CeAlSn [I4₁md], -2.4% biaxial strain in the (001) plane by PET-OMat-S (machine-learned potential) → volume per atom 25.3 Å3/atom
CoNi₇Si₄ [P3̄m1], at 5 GPa by DFT-PBE → volume per atom 10.7 Å3/atom
TaMoSe₄ [Cm], +1% biaxial strain in the (100) plane by PBE+D3(BJ) → volume per atom 20.6 Å3/atom
RbLuPI [R3m], at 4 GPa by SevenNet-0 (machine-learned potential) → volume per atom 29.6 Å3/atom
GdLaCo₄Ni₆ [Pmmm] by PBE+U → volume per atom 14.1 Å3/atom
HfTi₃O₈ [P2/m], -1% biaxial strain in the (100) plane by GFN1-xTB (tight binding) → volume per atom 9.7 Å3/atom
Hg3S2Se [P3m1] by DFT (LDA) → volume per atom 26.0 Å3/atom
GeSc₂Se₂Te₂ [I4̄m2], +0.75% uniaxial strain along [100] by PET-OMAD-S (machine-learned potential) → volume per atom 25.7 Å3/atom
Hf₂Si₂SeS [P4mm], +1% uniaxial strain along [001] by DFT-PBE → volume per atom 17.7 Å3/atom
CrB-type ZrNi, at 15 GPa by DFT-PBEsol → volume per atom 14.8 Å3/atom [experiment: ZrNi (Cmcm) at ambient pressure: volume 16.65 Å³/atom (diffraction)]
Sb2Al3As5 [R3m] by SevenNet-0 (machine-learned potential) → volume per atom 27.6 Å3/atom
ScInN₂ [R3̄m] by DFT-PBEsol → volume per atom 12.0 Å3/atom